First-principles data

formula & symmetry & theory & volume per atom [A^3/atom] & observed \\
\hline
LiNiAsO₄ & Cmcm & r2SCAN+U & 10 & - \\
BaOsCl6 & P-1 & r2SCAN+rVV10 & 26 & - \\
BaF2 & I4/mmm & PBE & 17 & BaF2 (Fm-3m): volume 19.86 Å³/atom (diffraction) \\
Li₂RhCdIn & R3̄m & r2SCAN+rVV10 & 17 & - \\
RbSnI3 & Pnma & r2SCAN & 45 & volume 41.84 Å³/atom (diffraction) \\
MnV2O5 & Cmcm & PBE & 13 & - \\
CdI2-type MgI₂ & P3̄m1 & r2SCAN+rVV10 & 34 & volume 34.18 Å³/atom (150 K, diffraction) \\
SrSO₄ & F4̄3m & r2SCAN & 15 & SrSO4 (Pnma): volume 12.78 Å³/atom (diffraction) \\
RhRuO4 & I41md & r2SCAN & 10 & - \\
Li₂AlO₂F & P3̄m1 & r2SCAN & 8 & - \\
YCl & R3̄m & PBE & 31 & - \\
AgCO₃ & Pmn2₁ & rev-vdW-DF2 & 15 & - \\
CrSeO₄ & Pm & r2SCAN & 12 & - \\
K2Os2O9 & R-3 & r2SCAN & 17 & - \\
NiBO₃ & Pmma & r2SCAN+rVV10 & 8 & - \\
Cs2PdF5 & P4/mmm & HSE06 & 23 & - \\
AcNi2Sn2 & I4/mmm & r2SCAN & 22 & - \\
MnThSe3 & Cmcm & r2SCAN & 24 & volume 23.95 Å³/atom (diffraction) \\
Rb₄RhO₄ & I4/m & r2SCAN & 21 & - \\
Cs2AgO & C2/m & r2SCAN & 34 & - \\
YRu3B2 & P6/mmm & r2SCAN & 13 & volume 13.13 Å³/atom (diffraction) \\
HfO₂ & Pbcn & PBE & 13 & HfO2 (P21/c): volume 11.53 Å³/atom (diffraction) \\
K2PdBi2 & Cmcm & r2SCAN+rVV10 & 32 & - \\
YbScS2 & R-3m & r2SCAN & 19 & - \\